Simulation summary

Co$_{4}$Hf$_{3}$Si$_{4}$ (space group Immm, orthorhombic) by r2SCAN, Reuss's bound at 300 K -> Reuss bulk modulus at 300 K by r2SCAN 172.5 GPa
ordered Hg$_{0.25}$Zn$_{0.75}$Te (space group Pmn2$_{1}$, orthorhombic) by r2SCAN+rVV10, for one domain at 0 K -> size of the longitudinal piezoelectric coefficient d along c 0.1 pC/N
ScCdKTe$_{3}$ (space group Cmcm, orthorhombic) by HSE06 hybrid DFT -> highest vibration at Γ, without the longitudinal shift, in HSE06 228 cm⁻¹, scattering efficiency of the strongest Raman line above 50 cm⁻¹ in HSE06 1202.3 10⁻⁹ per cm and steradian, scattering efficiency of all the Raman lines above 50 cm⁻¹, longitudinal ones aside, in HSE06 3020.7 10⁻⁹ per cm and steradian, share of the strongest Raman line in the spectrum's area, in HSE06 40 %
Nd₂SnTe (001) (space group I4₁/amd, #141) by r2SCAN meta-GGA -> surface energy 0.57 J/m²
Bi$_{2}$Hg (space group P-3m1, trigonal) by DFT (PBEsol) -> net magnetic moment 0.00 μB per atom
Hg$_{2}$Yb (space group P6/mmm, hexagonal) by the Boltzmann equation for a metal (r2SCAN, scaled by Ziman's formula, with PBEsol's spin-orbit correction) -> phonon-limited resistivity at 77 K by Ziman's formula in r2SCAN, with any correction for spin-orbit coupling 6.15 μΩ cm
Sn$_{4}$Zr$_{3}$Sb$_{2}$ (space group C2, monoclinic) by r2SCAN meta-GGA -> bulk modulus 96 GPa
Lu2Te3 (space group Fddd) by r2SCAN meta-GGA -> density-of-states mass of the electrons 0.90 mₑ, density-of-states mass of the holes 0.86 mₑ, electrons' least distance to the next band, among the states near their edge 0.00 eV, electron mass in the lightest direction 0.32 mₑ, electron mass in the heaviest direction 0.36 mₑ, distance from the electrons' edge to the other spin's 0.00 eV
γ-WFe$_{2}$O$_{6}$, transition: Néel by r2SCAN+U fit to orders -> mean-field Néel temperature by the fit to orders 505 K, Curie-Weiss temperature by the fit to orders -448 K
Sn$_{2}$Tl$_{2}$S$_{5}$ (space group C2/c, monoclinic) by DD-r2SCANH with spin-orbit coupling -> excess of the least direct gap over the band gap by DD-r2SCANH 0.07 eV
ordered Hg$_{0.8}$Zn$_{0.2}$Se (space group R3m, rhombohedral) by HSE06+D3 (remark: without spin-orbit coupling) -> calculated band gap 0.16 eV
Co5Ru2Si (space group Pbam) by r2SCAN meta-GGA -> volume 11.8 Å³ per atom
Al$_{2}$ZnGeN$_{4}$ (space group Pmn2$_{1}$, orthorhombic), temperature: 900, bands: hse06, carriers: electrons, doping: 19 by derived from AMSET without the carriers' screening of phonons (r2SCAN's bands fitted to HSE06's, with spin-orbit coupling), and from the phonons' Boltzmann equation (r2SCAN) -> peak figure of merit with electrons at 900 K for the lattice scaled from 300 K 0.0168
Mn2CrSbO6 (space group P21/c) by r2SCAN+U -> volume 10.6 Å³ per atom [experimental value: volume 10.63 Å³/atom (300 K, diffraction)]
β-AlCaF$_{5}$ by r2SCAN meta-GGA -> lattice thermal conductivity along a at 300 K by the Boltzmann equation in r2SCAN 2.18 W/(m K), lattice thermal conductivity along b at 300 K by the Boltzmann equation in r2SCAN 2.52 W/(m K), lattice thermal conductivity along c at 300 K by the Boltzmann equation in r2SCAN 3.52 W/(m K), free path beyond which half of the heat is carried at 300 K by the Boltzmann equation in r2SCAN 5.2 nm, mean lattice thermal conductivity with one isotope of each element at 300 K by the Boltzmann equation in r2SCAN 2.70 W/(m K), share of the heat-carrying phonons' scattering that is by four-phonon collisions at 300 K by the Boltzmann equation in r2SCAN 19.6 %
Cr2SiO4 (space group Fddd) by r2SCAN+U -> formation energy -2.38 eV per atom